{"compound": "Bi2O2Se", "space_group": "I4/mmm", "expt.": "hole mass 0.3 m_e (single crystal, transverse, ARPES)", "method": "PBEsol", "hole eff. mass (directional harmonic avg.) [m₀]": 0.468}
{"compound": "In3Se4", "space_group": "R-3m", "system": "-3.6% uniaxial strain along [1-100]", "method": "TASK", "density of states N(E) averaged over approximately E_F ± 0.2 eV [states/eV per atom]": 0.144}
{"compound": "LaFeO3", "space_group": "Imma, #74", "expt.": "LaFeO3 (Pnma): ordered moment 4.65 μB (for Fe, 43 K, neutron powder diffraction)", "method": "HISS", "largest local spin magnetic moment μ_spin [μ_B]": 4.251}
{"compound": "C3H9BrSn", "space_group": "P21/m", "method": "vdW-DF-cx", "remark": "doubtful", "m_e* [m₀]": 0.98}
{"compound": "Ca2ZnS3", "space_group": "P-3m1, #164", "method": "WC", "lowest zone-centre optic mode frequency (negative when imaginary) [cm-1]": 86.81}
{"compound": "Ag5In2Sn", "space_group": "I4/mmm, #139", "method": "RPA@r²SCAN", "formation enthalpy [eV atom⁻¹]": 0.03}
{"compound": "Ba5Mg", "space_group": "P4/mmm", "method": "PBEsol", "speed of sound (shear waves, polycrystal) [km s⁻¹]": 1.287, "Debye temperature derived from elastic moduli [K]": 113.6}
{"compound": "Sn6Ge7Pb3", "space_group": "Pm, #6", "system": "at 1 GPa", "method": "r2SCAN", "atomic volume [Å^3/atom]": 30.1}
{"compound": "PtPdSi2", "space_group": "P4/mmm, #123", "method": "RPA@r²SCAN", "remark": "doubtful: it includes the strain energy of another functional's geometry", "formation enthalpy [eV atom⁻¹]": -0.17}
{"compound": "Sr3N2", "space_group": "C2/m, #12", "system": "-1.5% uniaxial strain along [100]", "method": "PBEsol", "atomic volume [Å^3/atom]": 20.8}
{"compound": "MgTlAlTe4", "space_group": "I-4, #82", "method": "LDA", "lowest zone-centre optic mode frequency (negative when imaginary) [cm-1]": 45.27}
{"compound": "wolframite InTaO4", "space_group": "P2/c, #13", "system": "-3% uniaxial strain along [100], other dimensions held", "method": "PBEsol", "lowest zone-centre optic mode frequency (negative when imaginary) [cm-1]": 108.7, "mean electronic dielectric constant ε_∞": 4.905, "static refractive index n(0) averaged over directions": 2.215}